CsMgI3 (P63/mmc)
functional: PET-OMat-S (machine-learned potential)
remark: without LO-TO splitting
top zone-centre optical mode: 255 cm^-1

BaSrPt2Ga2 (P-3m1)
functional: HSE06 hybrid DFT
remark: without LO-TO splitting
top zone-centre optical mode: 187 cm^-1

SrAgF4 (I4/mcm), on the lattice of CaAgF4
functional: DFT (PBEsol)
remark: without LO-TO splitting
top zone-centre optical mode: 474 cm^-1

Co2Al2Si (P-3m1), -1% uniaxial strain along [0001]
functional: DFT (PBEsol)
remark: without LO-TO splitting
top zone-centre optical mode: 406 cm^-1

Hf2Pd2LiAg (Amm2)
functional: MACE-MPA-0 (machine-learned potential)
remark: without LO-TO splitting
top zone-centre optical mode: 436 cm^-1

chalcopyrite CdGeAs2, +2.4% shear strain between [001] and [110]
functional: r2SCAN meta-GGA
remark: without LO-TO splitting
top zone-centre optical mode: 265 cm^-1
lab value: unstrained CdGeAs2 (I-42d): highest zone-centre phonon = 273.7 cm⁻¹ (room-temperature micro-Raman)

NbPdGa (P6_3/mmc)
functional: SevenNet-0 (machine-learned potential)
remark: without LO-TO splitting
top zone-centre optical mode: 200 cm^-1

Sn3S2Se4 (P-3m1)
functional: rVV10
remark: without LO-TO splitting
top zone-centre optical mode: 300 cm^-1